DFT results

When rhombohedral YInF$_6$ in R-3 is calculated with r²SCAN, the volume per atom is 18.2 Å^3/atom.
When monoclinic Lu$_4$Cu$_3$AuO$_{12}$ in Pm is calculated with r²SCAN, the volume per atom is 11.9 Å^3/atom.
We ran DFT-LDA on monoclinic Mn$_2$PtO$_6$ in C2/m and found that its volume per atom is 9.8 Å^3/atom.
When orthorhombic Li$_2$VO$_2$(AsO$_4$) in Pna2$_1$ is calculated with r2SCAN+U, the volume per atom is 10.7 Å^3/atom.
When Na2NiO2 in C2/m is calculated with r2SCAN+rVV10, the volume per atom is 11.4 Å^3/atom. When Na2NiO2 (Cmc21) is measured, the volume is 11.84 Å³/atom (diffraction).
When monoclinic Eu$_3$SnI$_8$ in Pm is calculated with r2SCAN+rVV10, the volume per atom is 37.0 Å^3/atom.
When spinel magnesium thioaluminate is calculated with HSE, the volume per atom is 18.8 Å^3/atom. Experiment gives MgAl2S4 (Pnma) a volume of 19.10 Å³/atom (diffraction).
When trigonal KFe$_3$SiO$_7$ in P3 is calculated with r2SCAN+U, the volume per atom is 12.6 Å^3/atom.
When trigonal Fe$_3$V$_3$Mo$_2$O$_{18}$ in P3 is calculated with r2SCAN+U, the volume per atom is 18.3 Å^3/atom.
We ran r2SCAN+rVV10 on dehydroxylated pyrophyllite (Al$_2$Si$_4$O$_{11}$) and found that its volume per atom is 12.8 Å^3/atom. In the lab, it shows a volume of 13.02 Å³/atom (diffraction).
We ran r2SCAN+U on triclinic Li$_7$Fe$_2$O$_9$ in P1 and found that its volume per atom is 8.2 Å^3/atom.
When cubic plutonium dodecaboride in Fm-3m is calculated with r²SCAN, the volume per atom is 8.0 Å^3/atom.
When orthorhombic YCrRuB$_6$ in Imm2 (no spin) is calculated with r²SCAN, the volume per atom is 9.5 Å^3/atom.
We ran r²SCAN on hexagonal BaW$_3$N$_6$ in P6$_3$/m and found that its volume per atom is 15.5 Å^3/atom.
We ran r2SCAN+rVV10 on monoclinic Ba$_2$Pd$_4$GaSn in P2$_1$/m and found that its volume per atom is 22.4 Å^3/atom.
When rhombohedral Zn$_2$Ni$_3$MnO$_8$ in R-3m is calculated with r²SCAN, the volume per atom is 9.9 Å^3/atom.
We ran r²SCAN on hexagonal Li$_2$AuBi in P6$_3$/mmc and found that its volume per atom is 21.7 Å^3/atom. Experimentally, Li2AuBi (F-43m) has a volume of 18.38 Å³/atom (diffraction).
When K2SO4 in P63mc is calculated with r²SCAN, the volume per atom is 16.8 Å^3/atom. Experiment gives K2SO4 (Pnma) a volume of 15.52 Å³/atom (296 K, diffraction).
When LiAlF4 in P21/c is calculated with HSE, the volume per atom is 9.9 Å^3/atom.
We ran GGA-PBE on orthorhombic CoBrCl in Pmm2 and found that its volume per atom is 30.7 Å^3/atom.
We ran r2SCAN+rVV10 on monoclinic chromium carbodiimide in C2/m and found that its volume per atom is 10.9 Å^3/atom.
When triclinic MgFeMo$_2$O$_8$ in P1 is calculated with r2SCAN+U, the volume per atom is 12.6 Å^3/atom.
We ran HSE on rhombohedral sodium hexafluorophosphate in R-3m and found that its volume per atom is 12.3 Å^3/atom. As measured, NaPF6 (Fm-3m) has a volume of 13.79 Å³/atom (diffraction).
We ran GGA-PBE on monoclinic magnesium pyrosulfate in C2/c and found that its volume per atom is 13.5 Å^3/atom.